- FePtNi2 (space group R-3m), +1% uniaxial strain along [0001], other dimensions held: DFT (PBEsol) net moment 1.06 μB per atom
- Sr2TiMnO6 (space group Fm-3m): TPSS (remark: not the ground state) net moment 0.30 μB per atom
- CrTiN2 (space group P4/mmm), uniaxially strained by +3.6% along [001]: PW91 net moment 0.61 μB per atom
- spinel ZnCr2S4 (space group Fd-3m): DFT (PBEsol) net moment 0.86 μB per atom [experimental value: saturation moment per atom = 0.8571 μB (single crystal, in a saturating field, 1.5 K, pulsed-field magnetisation)]
- MgMnO2 (space group C2/m): DFT (PBEsol) net moment 0.00 μB per atom
- Na2MnCl4 (space group Pbam): WC net moment 0.71 μB per atom
- CoAg (space group P-6m2): PW91 net moment 0.87 μB per atom
- NiAs-type CrSe (space group P63/mmc), shear strain of +5.4% between the [1-100] and [0001] directions: DFT (PBE) (remark: not the ground state) net moment 1.90 μB per atom
- NbMoCo6 (space group P-6m2): DFT (PBE) net moment 0.25 μB per atom
- MgMn4O8 (space group R-3m), ferromagnetic order: DFT (PBE) net moment 0.77 μB per atom
- Ru3Co2Ni (space group P4/mmm): DFT-LDA net moment 0.52 μB per atom
- Mn2SiTeO7 (space group Cm): WC net moment 0.73 μB per atom
- MnAuP (space group P-62m): DFT (PBEsol) net moment 1.10 μB per atom
- ScNi5 (space group P6/mmm), -0.8% uniaxial strain along [0001]: DFT (PBEsol) net moment 0.26 μB per atom
- CoAl (space group P63/mmc), spins ferromagnetic: DFT (PBEsol) net moment 0.28 μB per atom
- MnRu2Al (space group I4/mmm), keeping the MnFe2Al lattice: DFT (PBEsol) net moment 0.00 μB per atom
- WVS4 (space group P-6m2), uniaxially strained by -0.5% along [1-100]: PBE+D3(BJ) net moment 0.12 μB per atom
- CuZnO2 (space group P3m1): DFT (PBE) net moment 0.08 μB per atom
- Re2O4Cl5 (space group P1), +1.5% biaxial strain in the (001) plane: r2SCAN+rVV10 net moment 0.09 μB per atom
- Mn3V2O8 (space group Cmce): PBE+U net moment 0.39 μB per atom
- cubic perovskite KMnF3, -2% equibiaxial strain in (001): DFT (PBEsol) net moment 0.00 μB per atom
- CuSe2O5 (space group C2/c), +1.5% equibiaxial strain in (010): LDA+U (remark: not the ground state) net moment 0.00 μB per atom
- SrCo2Nb2O9 (space group Cmc21): r2SCAN meta-GGA net moment 0.00 μB per atom
- Fe5Zn3Cr4O16 (space group C222): PBE+U net moment 0.14 μB per atom